HSE06 gives a substitutional lithium impurity at the aluminum site in delafossite AgAlO2 (No. 166) (1-in-16 replacement) a calculated maximum bandgap in the neighbourhood of the Fermi energy of 2.857 eV and a calculated energy of the lowest unoccupied state relative to the highest occupied state of 0.000 eV. Measurements on undoped AgAlO2 (3-layer polytype, R-3m) find a band gap of 3.2 eV (powder, diffuse reflectance).
r2SCAN+D3(BJ)-ATM gives a substitutional silicon impurity at the gallium site (site 2 of 2) in In2Ga2P3Sb (No. 1) (1-in-8 replacement) a calculated maximum bandgap in the neighbourhood of the Fermi energy of 0.312 eV and a calculated energy of the lowest unoccupied state relative to the highest occupied state of 0.000 eV.
HSE06 predicts that a substitutional antimony impurity at the selenium site in Ag3NO3Se (No. 161) (1-in-4 replacement) has a calculated maximum bandgap in the neighbourhood of the Fermi energy of 1.509 eV and a calculated energy of the lowest unoccupied state relative to the highest occupied state of 0.000 eV.
B3LYP predicts that Hg substituting for Au in KAuSe (Cmcm) (1 in 8) (remark: doubtful) has a calculated maximum bandgap in the neighbourhood of the Fermi energy of 1.117 eV.
HISS+SOC gives a substitutional sulfur impurity at the selenium site (site 3 of 8) in zirconium tin platinum selenide Zr2SnPtSe8 (No. 156) (1-in-32 replacement) a calculated maximum bandgap in the neighbourhood of the Fermi energy of 0.656 eV and a calculated energy of the lowest unoccupied state relative to the highest occupied state of 0.656 eV.
HSE06 gives a substitutional copper impurity at the silicon site in X1-Lu2SiO5 (1-in-4 replacement) a calculated maximum bandgap in the neighbourhood of the Fermi energy of 3.464 eV, a calculated energy of the lowest unoccupied state relative to the highest occupied state of 1.526 eV, a cell spin magnetic moment of 3 μB and a largest local spin magnetic moment μ_spin of 1.098 μB. When undoped Lu2SiO5 (C2/c) is measured, the optical gap is 6.6 eV (8 K).
HSE06 gives Au substituting for Zn (site 2 of 2) in Zn3V2O8 (Cmce) (1 in 6) a calculated maximum bandgap in the neighbourhood of the Fermi energy of 1.812 eV, a calculated energy of the lowest unoccupied state relative to the highest occupied state of 1.812 eV, a cell spin magnetic moment of 1 μB and a largest local spin magnetic moment μ_spin of 0.554 μB. Measurements on undoped Zn3V2O8 (Cmce) find a band gap of 2.96 eV (powder, UV-vis absorption edge with integrating sphere).
B3LYP gives a neutral vacancy on the selenium sublattice in ordered Rb2Se0.5Te0.5 (No. 166) (24 atoms per supercell) a calculated maximum bandgap in the neighbourhood of the Fermi energy of 1.716 eV and a calculated energy of the lowest unoccupied state relative to the highest occupied state of 1.188 eV.